Crystal; Symmetry; System; Theory; Result; observed
TaWN; #156; -; PET-OMAD-S (machine-learned potential); "shear modulus (VRH average) 90.60 GPa; Hill-averaged Young's modulus 247.2 GPa; C11 410.1 GPa; C12 207.8 GPa; C13 269.4 GPa; C33 438.8 GPa"; -
Cu2Te; F-43m; -; PET-MAD-S 1.6 (machine-learned potential); average volume per atom 18 Å^3/atom; -
SnSi₅C₆; #8; biaxially strained by -1.2% in the (001) plane; r2SCAN meta-GGA; calculated band gap 2.3 eV; -
Co3Bi2S2; C2/m; -; MACE-MPA-0 (machine-learned potential); average volume per atom 18 Å^3/atom; -
GeSn₂; #164; at p = 1.5 GPa; GGA-PBEsol; calculated band gap 0.0 eV; -
1T-tantalum(IV) selenide; -; -; PBE+D3(BJ); average volume per atom 21 Å^3/atom; TaSe2 (P63/mmc): volume = 21.75 Å³/atom (diffraction)
Zr₂CSn MAX phase; -; (0001)-plane biaxial strain: +1.5%, cell clamped out of plane; SCAN; calculated band gap 0.0 eV; -
TiGeO₄; #31; in the unit cell of SnGeO₄; PBE+U; hole eff. mass (directional harmonic avg.) 1.649 mₑ; -